Calculated properties

Calculations on Cu2O7V2 (Pnma) (temperature: 300) with Boltzmann equation in r2SCAN+U yield a mean width of the phonons, as a share of their frequency, in r2SCAN+U at 300 K of 4.9 % and a share of the lattice thermal conductivity that is tunnelling between modes in r2SCAN+U at 300 K of 34 %.
Calculations on O3Sc2 (C2/m) with r2SCAN meta-GGA yield an electronic permittivity by r2SCAN of 4.28. As measured, O3Sc2 (Ia-3) has an electronic permittivity of 4 (square of refractive index).
With phonons alone in PBEsol, with the spins held in order, at 300 K, we obtain for Fe2Al (P-3m1) a phonon-limited resistivity at 300 K of 8.01 μΩ cm and a phonon-limited mean free path of electrons at 300 K of 14.7 nm.
Calculations on HfO4Zr (P2/c) with DD-r2SCANH with spin-orbit coupling yield a computed band gap of 7.0 eV.
With r2SCAN meta-GGA, we obtain for InGaSe2 (R3m) (carriers: electrons, per-atom: 0.05) a superconducting temperature with 0.05 electrons per atom in r2SCAN of 3.6 K, a superconducting temperature by anisotropic theory with 0.05 electrons per atom in r2SCAN of 3.5 K, an electron-phonon coupling λ with 0.05 electrons per atom in r2SCAN of 0.74 and a logarithmic mean energy of the phonons that couple with 0.05 electrons per atom in r2SCAN of 8.6 meV.
With r2SCAN meta-GGA, we obtain for AgZnSb (P-43m) an energy of formation of 0.0 eV per atom.
Calculations on Cs2GePb (I-4c2) with HSE06 hybrid DFT yield a computed least direct gap of 1.21 eV and a computed band gap with spin-orbit coupling of 1.07 eV.
Calculations on CaNb2O4 (Pbcm) with Meep, on r2SCAN with the gap of HSE06 yield a wire-grid extinction ratio at 193 nm of 8.2 dB and a wire-grid transmittance at 193 nm of 25 %.
With r2SCAN meta-GGA, we obtain for AuGa2Ge7Ir8Ta9 (I-4m2) a density of 13.72 g/cm³, an energy above competing phases of 13 meV/atom and a cohesive energy of 6.74 eV/atom.
Calculations on GaIrSi (Aea2) (temperature: 900, bands: hse06, carriers: electrons, doping: 19) with AMSET without the carriers' screening of phonons (r2SCAN's bands fitted to HSE06's, with spin-orbit coupling) yield a mobility of electrons at 900 K by AMSET of 6 cm²/(V s), a mobility of electrons at 900 K by AMSET along the second-best axis of 8 cm²/(V s), a share of polar phonons in the pure crystal's scattering of electrons at 900 K of 83 %, a rate at which polar phonons scatter electrons in the pure crystal at 900 K of 127.3 per ps, a mobility with 10¹⁹ electrons per cm³ at 900 K by AMSET of 6 cm²/(V s) and a conductivity with 10¹⁹ electrons per cm³ at 900 K by AMSET of 10 S/cm.
With G0W0@r2SCAN (with r2SCAN's spin-orbit coupling added), we obtain for MgSe4Zn3 (I-42m) a computed least direct gap by G0W0 with spin-orbit coupling of 3.07 eV and a computed excess of the least direct gap over the band gap by G0W0 with spin-orbit coupling of 0.00 eV.
With r2SCAN meta-GGA, we obtain for O9Rb2Si4 (P2_1/m) a density of 2.65 g/cm³ and a cohesive energy of 5.87 eV/atom. As measured, O9Rb2Si4 (amorphous) has a density of 2.862 g/cm³.
With r2SCAN meta-GGA, we obtain for Be2Ni3Si (P-3m1) a density of 6.49 g/cm³, an energy above competing phases of 4 meV/atom, a cohesive energy of 4.87 eV/atom and a states at Fermi level of 0.47 per eV per atom.
With r2SCAN meta-GGA, we obtain for Ca2FGa2GeInO12Si2 (P2_1/m) an energy of formation of -2.7 eV per atom.
Calculations on a Cu4KSe3(102) slab (P4/mmm) with r2SCAN meta-GGA yield a work function of 4.6 eV.
With HSE06 hybrid DFT, we obtain for InN an assured density-of-states mass of the holes in HSE06 of 2.01 mₑ.
With r2SCAN meta-GGA, we obtain for RbHgAlSe3 (P21/c) a density of 4.56 g/cm³, an energy above competing phases of 33 meV/atom and a cohesive energy of 3.03 eV/atom.
Calculations on a Te2Zr(0001) slab (R-3m) with r2SCAN+D4 yield a surface energy of 0.1 J/m².
Calculations on the (11-20) surface of GaGeSiP (R3m) with r2SCAN meta-GGA yield a surface energy of 1.2 J/m².
Calculations on CaTc2Zn3 (P6/mmm) with GGA-PBEsol yield a volume of 16 Å³ per atom.
With r2SCAN meta-GGA, we obtain for an O4SZn5(0001) slab (P6_3/mmc) a work function of 5.3 eV.
With Boltzmann equation in r2SCAN, we obtain for ScBO3 (Cmcm) (temperature: 300) a mean lattice thermal conductivity in r2SCAN at 300 K of 18.2 W/(m K), a lattice thermal conductivity in its worst direction at 300 K by the Boltzmann equation in r2SCAN of 13.44 W/(m K), a ratio of the best direction's lattice thermal conductivity to the worst's at 300 K by the Boltzmann equation in r2SCAN of 1.76, a mean width of the phonons, as a share of their frequency, at 300 K by the Boltzmann equation in r2SCAN of 1.35 % and a share of the lattice thermal conductivity that is tunnelling between modes at 300 K by the Boltzmann equation in r2SCAN of 1.63 %. In the lab, ScBO3 (R-3c) shows a thermal conductivity of 23 W/(m K) (along c, 300 K, absolute steady-state longitudinal heat flow).
Calculations on CaMg2P2 (P-3m1) with HSE06 hybrid DFT yield a volume of 22 Å³ per atom.
Calculations on MnCrVO6 (P21) with r2SCAN+U yield a density of 4.84 g/cm³ and an energy above competing phases of 44 meV/atom.